First-principles data

- Li2Pd5Si (lithium palladium silicide) (Cmcm): DFT (r2SCAN) formation energy from the elements -0.48 eV atom⁻¹
- Ti2Sn (I4/mcm): DFT (r2SCAN) formation energy from the elements -0.19 eV atom⁻¹
- Ga(NO2)(NO3)4 (C2): r2SCAN+rVV10 formation energy from the elements -0.46 eV atom⁻¹
- intermetallic Gd2NiRh (Pmc2_1): DFT (r2SCAN) formation energy from the elements -0.54 eV atom⁻¹
- intermetallic Zr2AuZn (Pmmn): DFT (r2SCAN) formation energy from the elements -0.41 eV atom⁻¹
- naumannite (Ag2Se): r2SCAN+rVV10 formation energy from the elements -0.12 eV atom⁻¹; vs experimental value: formation enthalpy = -43 kJ/mol (298 K, thermochemical tables)
- Mg6SeS5 (C2/m): r2SCAN+rVV10 formation energy from the elements -1.66 eV atom⁻¹
- beta-CaSiO3 (P-1): DFT (r2SCAN) formation energy from the elements -3.28 eV atom⁻¹; vs experimental value: formation enthalpy = -1630 kJ/mol (wollastonite, 298 K, derived from reaction equilibria, phase equilibrium experiments)